{"formula": "RhCsSe2", "sg": "P-3m1, #164", "xc": "r²SCAN", "remark": "without LO-TO splitting", "highest-frequency Γ mode without LO–TO splitting [cm⁻¹]": 227}
{"formula": "InRhTi4", "sg": "P4/mmm, #123", "xc": "HSE06", "remark": "doubtful: it relaxed to a cell whose proportions differ from the given one's by over 8%", "minimum optical phonon frequency ω_min at the Γ point (imaginary modes negative) [cm⁻¹]": 89.68}
{"formula": "AlCoMn2", "sg": "F-43m, #216", "case": "(110) biaxial strain, ε = +3%", "xc": "N12", "remark": "doubtful", "magnetic moment per atom [μB per atom]": 0.50, "measured": "unstrained AlCoMn2 (F-43m): saturation moment per atom = 0.5 μB (polycrystal, 5 K, SQUID magnetometry)"}
{"formula": "LiScBaSSe2", "sg": "Cmcm, #63", "case": "(100) biaxial strain, ε = -1%", "xc": "PBEsol", "mean atomic volume [Å3/atom]": 22.2}
{"formula": "AuK5O2S", "sg": "P4/mmm, #123", "xc": "SCAN+rVV10", "mean atomic volume [Å3/atom]": 26.9}
{"formula": "cubic Laves phase Zn2Mg", "xc": "optB86b-vdW", "mean atomic volume [Å3/atom]": 16.3, "measured": "Zn2Mg (P63/mmc): volume = 16.23 Å³/atom (diffraction)"}
{"formula": "CdCaC4N4S4", "sg": "C2, #5", "xc": "PET-OMAD-S (machine-learned potential)", "mean atomic volume [Å3/atom]": 19.2}
{"formula": "VKCl3", "sg": "P6_3/mmc, #194", "xc": "PBEsol", "remark": "not the ground state; without LO-TO splitting", "highest-frequency Γ mode without LO–TO splitting [cm⁻¹]": 341}